formula, space group, case, expt., method, volume [Å³/atom]
GeAs2S4, R-3m, -, -, DFT-LDA, 19
Al2 As1 In4 P1 Sb4, C2, -, -, B3LYP, 32
Al1 Ga1 Sb2, R3m, -, -, HSE12s, 29
NaRhSe2, R-3m, -, -, TM, 20
Be2SnSiP4, I-4, -, -, SG4, 18
S1 Te3 Zn4, C2/m, -, -, PET-OMat-S (machine-learned potential), 23
Ti, P6/mmm, +1.2% uniaxial strain along [1-100], unstrained Ti (P63/mmc): volume 17.66 Å³/atom (diffraction), SG4, 17
Pb3 Se2 Sn2 Te3, R3m, under uniaxial strain of -2.4% in the [1-100] direction, -, GGA-PBEsol, 30
CoAlCu, I4mm, -, -, GGA-PBEsol, 12
PdCoO2 delafossite, -, biaxially strained by -0.8% in the (10-10) plane, -, HSEsol+SOC, 10
Cd2 Se1 Sn2 Te3, R3m, -, -, rVV10, 30
Ag2In2SeS3, C2, +1% biaxial strain in the (001) plane, -, SevenNet-l3i5 (machine-learned potential), 26
Ti4GaC2P, P-6m2, -, -, BLYP, 14
As1 La1 Mo1 N1, P4/nmm, -, -, HSE, 18
Cd2 Cl1 F1 H4 Rb2, I4/mmm, -, -, DFT-LDA, 17
NiAs-type AlAs, P63/mmc, +1.2% biaxial strain in the (0001) plane, unstrained AlAs (F-43m): volume 22.67 Å³/atom (diffraction), HSE, 18